DFT results

In₃AlAs₂Sb₂ in Pmm2, #25, uniaxial [010] strain of +2% / r2SCAN0 / calculated Eg^dir: 1.343 eV
Tl₂PdHgF₆ in C2/m, #12 / LDA / calculated Eg^dir: 1.385 eV
In2O3 in Pbcn / GGA-PBEsol / calculated Eg^dir: 0.919 eV; vs experimental value: In2O3 (cubic, Ia-3): band gap = 2.8 eV
Li₃TaO₄ in I4̄2m, #121, in the Li₃VO₄ lattice / DSH / calculated Eg^dir: 9.570 eV; vs experimental value: unstrained Li3TaO4 (alloy, Fm-3m): smallest direct gap = 4.95 eV (diffuse reflectance)
Ba₃CaTe₄ in Cmmm, #65, under biaxial strain of +1% in the (001) plane / r²SCAN / calculated Eg^dir: 1.940 eV
Be2Si2P3Sb in C2 / N12 / calculated Eg^dir: 0.873 eV
Al3BN4 in R3m / rev-vdW-DF2 / calculated Eg^dir: 3.890 eV
In₆AlP₇ in R3m, #160 / GW (G0W0 from r2SCAN) / calculated Eg^dir: 1.577 eV